Compound; Symmetry; System; Method; Remark; Highest phonon wavenumber at q = 0 (without LO–TO splitting) [cm-1]; experiment
Si₃CGe₂; I4̄m2; -3.6% strain applied along the [110] axis; PET-OMAD-S (machine-learned potential); without LO-TO splitting; 586; -
TiRh3; Pm-3m; -; PBEsol; without LO-TO splitting; 225; -
LaAuGa2Al4; P4/mmm; -; PBEsol; without LO-TO splitting; 340; -
Cd₃Zn₃SeTe₅; P3m1; at 0.5 GPa; PBEsol; without LO-TO splitting; 219; -
Tl₂H₂I₃Br; Fmm2; +0.5% (001) biaxial strain; HSE06; without LO-TO splitting; 1551; -
Ru₂TiCN₂; I4/mmm; -; PBEsol; without LO-TO splitting; 757; -
TaNbSiC₃; P3m1; at the lattice parameters of TaCrSiC₃; PET-OMat-S (machine-learned potential); without LO-TO splitting; 825; -
CsHO; Cmc2₁; +1.5% (001) biaxial strain; PBEsol; without LO-TO splitting; 3331; -
Sc4As3Se; Cmmm; -; HSE06; without LO-TO splitting; 280; -
ZrCo₄Sn; F4̄3m; -; r²SCAN; without LO-TO splitting; 302; -
NbAs; I4₁md; -; vdW-DF3-opt2; without LO-TO splitting; 266; highest zone-centre phonon = 268 cm⁻¹ (at room temperature, by Raman spectroscopy, on a single crystal)
MoWSi2C4; P3m1; -; PBEsol; without LO-TO splitting; 816; -
C49 HfSi₂; -; -; PET-OMat-S (machine-learned potential); without LO-TO splitting; 421; -
KHBr₂; R3̄m; -; vdW-DF2; "doubtful: it relaxed to a cell whose proportions differ from the given one's by over 8%; without LO-TO splitting"; 754; -
FeCu₄S₄; I4̄2m; at 1.5 GPa; PBEsol; without LO-TO splitting; 386; -
MgHgS2; R-3m; -; SG4; without LO-TO splitting; 383; -